DFT results

Formula & Space group & Case & Method & Remark & Result & measured \\
\hline
magnesium tin nitride & Cm & - & PBEsol+D3(BJ) & doubtful: it includes the strain energy of another functional's geometry & formation energy -0.5 eV per atom & - \\
MnRhCoGa & F-43m & - & LDA & - & net magnetic moment 1.0 μB per atom & MnRhCoGa (alloy, Fm-3m): saturation moment per atom 0.8475 μB (5 K, SQUID magnetometry) \\
BaAuGa & Pnma & - & r²SCAN & - & volume 26 Å³ per atom & - \\
ZnSnAsP & P-4 & periodic 2/2 multilayer & GGA-PBEsol & - & hole mass (harmonic mean over directions) 0.068 m_e & - \\
Sc6Ru4FeCo & P4/mmm & periodic 1/1 multilayer & HISS & - & net magnetic moment 0.2 μB per atom & - \\
MgHf2C & R-3m & - & RPA@r²SCAN & - & formation energy -0.5 eV per atom & - \\
ScCoC2 & Amm2 & - & r²SCAN & - & formation energy -0.4 eV per atom & - \\
Ni2PdPtSi2 & P21/m & 2 + 2 superlattice & mBEEF & doubtful: it includes the strain energy of another functional's geometry & formation energy -0.7 eV per atom & - \\